Simulation summary

a (11-20)-oriented tantalum monophosphide surface (P-6m2, no. 187) (11.6 Å slab) was studied in PBEsol, where its surface energy equals 2.98 J m-2.
Within PBE, a substitutional C impurity at the N site (site 4 of 6) in Al₃Sc₂GaN₆ (Amm2, no. 38) (sublattice concentration 1/12) (remark: doubtful: it includes the strain energy of another functional's geometry) is found to have an energy of substitution of 3.66 eV.
Within rSCAN, NaCl-type lutetium(III) nitride is found to have a cell volume per atom of 13.1 Å^3/atom. In the lab, LuN (Fm-3m) shows a volume of 13.53 Å³/atom (diffraction).
GaAl₃P₄ (P-43m, no. 215) was studied in PBE, where its mixing energy relative to GaP and AlP in the F-43m structure equals 2.409 meV atom⁻¹.
yttrium monoaluminate (R32, no. 155) was studied in MACE-MPA-0+D3(BJ) (machine-learned potential), where its elastic stiffness c44 equals 73.99 GPa, its max. Γ phonon freq. (computed cell) equals 691.7 cm^-1, its Voigt-Reuss-Hill Poisson ratio ν_VRH equals 0.310, its longitudinal acoustic velocity (polycrystalline average) equals 7.773 km s⁻¹, its transverse elastic wave velocity in the polycrystal equals 4.075 km s⁻¹ and its Debye temperature from elastic wave velocities equals 601.0 K. Experimentally, YAlO3 (Pnma) has a longitudinal speed of sound of 8.127 km/s (isotropic value from measured K). Experimentally, YAlO3 (perovskite structure, Pnma) has a transverse speed of sound of 4.57 km/s (polycrystal).
Pb substituting for Sb in Cu2Sb (P4/nmm) (12.5% Pb) was studied in r²SCAN, where its N(E) within ~0.4 eV of EF equals 0.286 states/eV per atom.
A substitutional Si impurity at the B site in boron thiophosphate (I-4, no. 82) (sublattice concentration 1/5) was studied in PBE, where its energy of substitution equals 1.08 eV.
Within PBEsol, wurtzite gallium(III) antimonide (P6₃mc, no. 186) (remark: doubtful: the gap is so narrow that the bands may be crossed or inverted) is found to have a calculated VBM–CBM gap of 0.05 eV. As measured, GaSb (P63mc) has a band gap of 0.84 eV (nanostructure, monochromated valence EELS onset).